Simulation summary

At the vdW-DF level, cubic ZrSrO$_3$ (Pm$\bar{3}$m) shows a formation energy of -3.55 eV/atom. In experiments on ZrSrO3 (orthorhombic perovskite, Pnma), the formation enthalpy is -3.664 eV/atom (powder, 298.15 K, emf third-law analysis combined with binary oxide data). At the r2SCAN level, CdHg$_2$SeTe$_2$ (Imm2) (remark: doubtful: it includes the strain energy of another functional's geometry) shows a formation energy of -0.34 eV/atom. According to PBE, Pd$_4$CoBa$_4$Si$_5$ (Cmcm) has a formation energy of -0.53 eV/atom. At the SCAN level, Al$_2$In$_4$B$_2$Sb$_3$As$_5$ (C2) (remark: doubtful: it includes the strain energy of another functional's geometry) shows a formation energy of -0.06 eV/atom.